Crystal; Symmetry; Case; Functional; Remark; Result; measured
Sc2O3; R-3c; -; r2SCAN; -; static k value 19; Sc2O3 (bixbyite, Ia-3): static permittivity = 14
LiAsSe2; Cc; -; HSE06; -; calculated band gap 1.3 eV; optical gap = 1.06 eV (at an unstated temperature)
(0001) Ni3Ti-type ZrPd3 surface; -; -; r2SCAN; -; specific surface energy 1.7 J/m2; -
pyrochlore Y2Ti2O7; Fd-3m; -; r2SCAN; -; E_form -3.6 eV/atom; formation enthalpy = -3870 kJ/mol (powder, 298.15 K, oxide melt solution calorimetry)
BeGeAsP; Cc; C on As's site; a hydrogen-like model (on r2SCAN's band mass); a hydrogen-like estimate; "defect acceptor level above the valence band edge 0.04 eV; deepest defect level measured from the nearest band edge 0.04 eV"; -
(114) In5Bi3 surface; I4/mcm; -; r2SCAN+rVV10; -; specific surface energy 0.5 J/m2; -
(001) stannite-type Cu2HgGeTe4 surface; -; same orientation, cut at a different position; r2SCAN+rVV10; -; specific surface energy 0.6 J/m2; -
(110) antiperovskite Nd3InN surface; -; -; r2SCAN; -; work function 2.3 eV; -
BaGa2GeSe6; P1; -; G₀W₀@r2SCAN (with r2SCAN's spin-orbit coupling added); -; "calculated E_g^dir (G0W0+SOC) 3.18 eV; lowest direct bandgap relative to the fundamental bandgap (one-shot GW with spin-orbit interaction) 0.07 eV"; -
CsBiCl4; C2/c; -; HSE06; -; calculated lowest direct bandgap 4.59 eV; -
andalusite-type Al2GeO5; -; -; r2SCAN; -; "separation between the self-trapped electron level and the bottom of the conduction band 2.83 eV; energy gain on self-trapping of an excess electron 0.47 eV; small electron polaron binding energy on a metal or metalloid site 0.47 eV"; -
Ba2NbO4; I4/mmm; -; r2SCAN+rVV10; -; "density 6.43 g cm⁻³; decomposition energy ΔE_d (compound minus competing phases) 3 meV/atom; crystal binding energy relative to isolated atoms 6.32 eV/atom; DOS at E_F 0.27 per eV per atom"; -
YAg3Te3; R-3; -; r2SCAN+rVV10; -; total magnetic moment per atom 0.0 μ_B/atom; -
Sr23PdSn4O32; Cmmm; -; r2SCANh; -; calculated band gap 2.5 eV; -
(10-12) Hf3C2N surface; P-3m1; -; PBEsol; -; work function 3.2 eV; -
GeV16Si7O56; R-3; -; r2SCAN; -; "modulus of rigidity 50 GPa; elastic modulus 120 GPa"; -